Calculated properties

When monoclinic Co3PdGe4 (C2/m, No. 12) is calculated with MACE-MPA-0 (machine-learned potential), the B0 is 151 GPa.
When monoclinic calcium metavanadate(0 1 0) (C2/m, No. 12) (d_slab = 5.5 Å) is calculated with PET-OMat-S (machine-learned potential), the surface energy per unit area is 0.35 J m-2.
We ran PBE+D3(BJ) on a neutral Se interstitial in In2SeS (R3m) (28-atom cell, from the pure elements) and found that its energy of formation is 1.43 eV.
When a freestanding sheet of rhombohedral TiGaCl6 (R3, No. 146) (2 layers thick) is calculated with PBEsol, the E_vac − E_VBM is 5.55 eV.
When a freestanding sheet of matlockite-type PbFBr (thickness 1 layer) is calculated with rev-vdW-DF2, the E_vac − E_VBM is 7.32 eV.
When GeSe2 (Fdd2) is calculated with HSE06, the calculated energy band gap is 2.47 eV. As measured, GeSe2 (amorphous, glass) has an optical gap of 2.24 eV (approximate).
When Cu_Ni in tetragonal MnFe3Ni2 (P4/mmm, No. 123) (x_Cu = 12.5%) is calculated with PBEsol (remark: doubtful), the length of lattice vector a is 2.453 Å, the c-axis lattice parameter is 10.61 Å, the average of the 12 shortest interatomic distances from the doping site is 2.489 Å and the change in average atomic volume is 0.424 %.
When Ga substituting for Al (site 1 of 4) in Al4P3Sb (P1) (1 in 16) is calculated with r2SCAN, the length of lattice vector a is 3.986 Å, the lattice constant b is 6.910 Å, the c-axis lattice parameter is 6.916 Å, the average of the 4 shortest interatomic distances from the doping site is 2.433 Å and the change in average atomic volume is -0.076 %.
We ran PW91 on tetragonal Mg2CaSn2S5(1 0 0) (I4/mmm, No. 139) (d_slab = 4.0 Å) (remark: doubtful: it includes the strain energy of another functional's geometry) and found that its surface energy per unit area is 0.36 J m-2.
We ran r2SCAN on neutral Li_Al (site 2 of 2) in orthorhombic Pd3Li3Al2 (Pmm2, No. 25) (32 atoms per supercell) and found that its electronic DOS in a window of about ±0.4 eV centered on the Fermi energy is 0.367 states/eV per atom.
We ran PET-OMat-S (machine-learned potential) on CuAl2-type Zr2Ni and found that its volume per atom is 18.5 Å3/atom. In the lab, Zr2Ni (I4/mcm) shows a volume of 18.32 Å³/atom (diffraction).
When tetragonal CrTi3ZrN5(1 1 0) (I4mm, No. 107) (d_slab = 8.6 Å) is calculated with SevenNet-l3i5 (machine-learned potential), the surface energy per unit area is 1.11 J m-2.
When hexagonal CrSn2 (P6422, No. 181) is calculated with LDA (remark: doubtful: it includes the strain energy of another functional's geometry), the heat of formation is 0.43 eV/atom.
We ran PBE on rhombohedral Pb2SSe (R-3m, No. 166) and found that its calculated largest Eg near the Fermi energy is 0.455 eV and its calculated gap between the highest occupied and lowest unoccupied levels is 0.455 eV. Experimentally, PbS0.5Se0.5 (alloy, Fm-3m) has a band gap of 0.33 eV (300 K).
We ran PBE on orthorhombic iron diantimonide(0 1 0) (Pnnm, No. 58) (d_slab = 13.0 Å) and found that its workfunction is 4.67 eV.
When orthorhombic sodium antimonide (Cmcm, No. 63) (ε_biaxial = -1.2%, strain plane (11-20)) is calculated with PBE, the calculated largest Eg near the Fermi energy is 0.406 eV and the calculated gap between the highest occupied and lowest unoccupied levels is 0.406 eV. Measurements on Na3Sb (hexagonal, P63/mmc) find a band gap of 1.1 eV (n-type photocathode).
When trigonal MgZnSSe(11-20) (P3m1, No. 156) (d_slab = 8.1 Å) is calculated with RPBE+D3, the E_vac − E_VBM is 6.10 eV.
When neutral Ti_W in hexagonal WTiC2 (P-6m2, No. 187) (32 atoms per supercell) is calculated with r2SCAN, the average outward breathing displacement of the defect's nearest neighbours is 0.019 Å and the greatest distance moved by any host atom is 0.046 Å.
When neutral Vac_W (site 2 of 2) in monoclinic Hf3W3C5 (Cm, No. 8) (33 atoms per supercell) is calculated with PBEsol, the electronic DOS in a window of about ±0.4 eV centered on the Fermi energy is 0.313 states/eV per atom.
When hexagonal iron monoantimonide(10-10) (P63/mmc, No. 194) (d_slab = 13.7 Å) is calculated with CHGNet 0.3.0 (machine-learned potential), the surface energy per unit area is 0.55 J m-2.
When neutral Vac_Ga in rhombohedral GaAlO3 (R3c, No. 161) (40 atoms per supercell) is calculated with LDA, the net magnetic moment of the simulation cell (spin only) is 3 Bohr magnetons and the maximum site-projected spin moment is 0.269 Bohr magnetons.
When neutral Pt_Cu (next to 8 Al and 2 Ru) in orthorhombic RuPtCu2Al8 (C222, No. 21) (pure-element reservoirs, 36-atom supercell) is calculated with rSCAN (remark: doubtful: it includes the strain energy of another functional's geometry), the energy of formation is -1.27 eV.
When B19 MoPt(0 0 1) (d_slab = 19.6 Å) is calculated with LDA, the surface energy per unit area is 2.63 J m-2.
When tetragonal CoRu (P4/mmm, No. 123) is calculated with r2SCAN, the net spin moment is 0.84 μB per atom.
When the (10-10) surface of HgTe (P3221) (5.2 Å film) is calculated with PBEsol, the calculated Eg^dir is 0.617 eV. In the lab, bulk HgTe (F-43m) shows a band gap of 0 eV (a semimetal, at an unstated temperature).
When monoclinic ZrTiTe4 (C2/m, No. 12) is calculated with PBE+D3(BJ), the mean nearest-neighbour (NN) distance of zirconium for a coordination number of 6 is 2.858 Å and the mean nearest-neighbour (NN) distance of titanium for a coordination number of 6 is 2.783 Å.
We ran PBEsol on neutral H_i in orthorhombic TiNiGe (Pnma, No. 62) (pure-element reservoirs, 24-atom supercell) and found that its energy of formation is 0.05 eV.
We ran PBEsol on neutral Va_N in hexagonal ScV2N2Br (P-6m2, No. 187) (pure-element reservoirs, 24-atom supercell) and found that its energy of formation is 3.73 eV.
We ran r2SCAN on a neutral Lu vacancy in B2 LuIr (Pm-3m) (32-atom cell) (remark: doubtful: the average over energy may be far from the value at the Fermi level itself, and can even change the other way) and found that its electronic DOS in a window of about ±0.4 eV centered on the Fermi energy is 0.325 states/eV per atom.
We ran PBE on Ba2ZrTiO6 (Fm-3m) (remark: doubtful) and found that its highest zone-center phonon frequency of the computed cell is 753.9 cm-1.
When trigonal Rb2ZnNiCl6 (P-3m1, No. 164) is calculated with MACE-MPA-0+D3(BJ) (machine-learned potential), the GH is 7.83 GPa, the VRH Young's modulus is 20.78 GPa, the highest zone-center phonon frequency of the computed cell is 264.2 cm-1, the ΔH_mix relative to RbNiCl3 (P63/mmc) and RbZnCl3 (P63/mmc) is -3.130 meV atom⁻¹ and the Poisson's ratio (Voigt–Reuss–Hill average) is 0.326.
When tetragonal hafnium silicate (P-421m, No. 113) is calculated with r2SCAN, the length of lattice vector a is 4.486 Å, the c-axis lattice parameter is 5.957 Å, the calculated density is 7.495 g/cc, the mean nearest-neighbour (NN) spacing is 1.831 Å and the minimum interatomic distance is 1.778 Å. Experimentally, HfSiO4 (hafnon, I41/amd) has a density of 6.97 g/cm³ (calculated from X-ray cell, synthetic).